First-principles data

[vdW-DF] PtAu2 (Immm): mean atomic volume = 18.3 Å3/atom
[PET-OMat-S+D3(BJ) (machine-learned potential)] tetradymite-type Bi2Te2Se (R-3m), +3% uniaxial strain along [1-100]: strain energy = 3.911 meV/atom, uniaxial stress (+ tensile, − compressive) = 1.363 GPa
[hybrid DFT (HSE06)] V4W (R-3m): DOS within ~0.2 eV of EF = 1.130 states/eV per atom
[DFT-PBEsol] CuAg2VTe4 (P-42m): θD from the mean sound velocity = 150.6 K, orientationally averaged effective hole mass (harmonic average) = 0.481 m₀
[hybrid DFT (HSE06)] Ga3RuMg3Ge2 (P-62m): computed band gap = 0.00 eV
[SevenNet-l3i5+D3(BJ) (machine-learned potential)] Pd2CaSrO6 (Amm2): lowest zone-center optical phonon frequency (negative if imaginary) = 115.1 cm-1
[vdW-DF-cx] CdCa2O3 (Immm): electron effective mass = 0.33 m₀
[DFT-PBEsol] Mg2Cd2STe3 (Cm), -3.6% biaxial strain in the (001) plane (remark: without LO-TO splitting): highest-frequency Γ mode without LO–TO splitting = 310 cm-1
[WC] Ti2TaC3 (P-3m1): DOS within ~0.2 eV of EF = 0.258 states/eV per atom
[hybrid DFT (HSE06)] CuIr3 (R-3m), on the lattice of Ir3Pt: DOS within ~0.2 eV of EF = 0.642 states/eV per atom, mean Fermi velocity ⟨vF⟩ = 6.654 10⁵ m/s
[DFT-PBEsol] W2HgZn3O8 (P1), +2.4% uniaxial strain along [001]: strain energy = 1.384 meV/atom, uniaxial stress (+ tensile, − compressive) = 1.308 GPa
[DFT-PBEsol] Al2GaAs2P (I-4m2): elastic stiffness coefficient c13 = 56.41 GPa, elastic stiffness coefficient c33 = 113.3 GPa, elastic stiffness coefficient c44 = 55.29 GPa, Poisson's ratio (Voigt–Reuss–Hill average) = 0.262, calculated Vickers hardness (empirical relation) = 6.480 GPa, longitudinal sound velocity vl (polycrystalline) = 5.890 km/s
[DFT-PBEsol] AuCuBa2 (P6_3/mmc): mean atomic volume = 36.0 Å3/atom
[DFT-PBEsol] Rb2LaBiSe4 (P2/m): εs = 22.5
[hybrid DFT (HSE06)] Ni5SiAs (P4/mmm), -1% uniaxial strain along [001]: computed band gap = 0.00 eV
[DFT-PBEsol] AlIrRuHf (F-43m): computed band gap = 0.00 eV
[DFT-PBEsol] CsClF2 (Pnnm): mean atomic volume = 26.2 Å3/atom
[r2SCAN+rVV10] Pb2Sn2HgS5 (Cm), -0.75% biaxial strain in the (010) plane: mean atomic volume = 24.9 Å3/atom
[DFT-PBEsol] CdZn3SSeTe2 (Cm): mean atomic volume = 25.5 Å3/atom
[DFT (r2SCAN)] Be3CdSTe3 (R3m) (remark: without LO-TO splitting): highest-frequency Γ mode without LO–TO splitting = 495 cm-1
[r2SCAN+SOC] CaInAlTe4 (P4/nbm): computed band gap = 0.77 eV
[hybrid DFT (HSE06)] Al3CuNi2 (P-3m1): K0 = 155 GPa
[PET-OMat-S+D3(BJ) (machine-learned potential)] Li3ClI2 (Imm2), -0.75% biaxial strain in the (001) plane: mean atomic volume = 26.5 Å3/atom
[DFT-PBEsol] Li2KF3 (I4/mmm) (remark: without LO-TO splitting): highest-frequency Γ mode without LO–TO splitting = 481 cm-1
[AM05] WTa2V3C6 (P4mm): computed band gap = 0.00 eV
[DD-RSH-CAM] ScSeF (C2/m), on the lattice of InSeF: computed band gap = 3.96 eV
[AM05] MgGeN2 (R-3m), +3% biaxial strain in the (10-10) plane, other dimensions held: computed band gap = 1.99 eV; vs measured: MgGeN2 (Pna21): band gap 4.28 eV (film, optical transmittance)
[DFT (r2SCAN)] InAl3Ag4Sc4 (Imm2): ρ_calc = 5.783 g/cc, average nearest-neighbor distance ⟨dNN⟩ = 2.747 angstrom, a = 4.563 angstrom, unit cell dimension b = 12.84 angstrom, lattice constant c = 7.912 angstrom, average bond length from In to its 3 closest atoms = 2.701 angstrom
[MACE-MPA-0 (machine-learned potential)] NbTiLa2Ge2 (P-4m2), +2% biaxial strain in the (001) plane, other dimensions held: strain energy = 8.424 meV/atom, avg. in-plane stress (+ = tension) = 2.842 GPa
[DFT (LDA)] ZnYSr (I4/mmm) (remark: doubtful: it includes the strain energy of another functional's geometry): formation energy = -0.08 eV per atom
[hybrid DFT (HSE06)] HfS (F-43m) (remark: doubtful: it includes the strain energy of another functional's geometry): structural energy difference relative to the P-6m2 form = 890.4 meV/atom
[RPA@PBEsol] Ni4CdSc (F-43m) (remark: doubtful: it includes the strain energy of another functional's geometry): formation energy = -0.36 eV per atom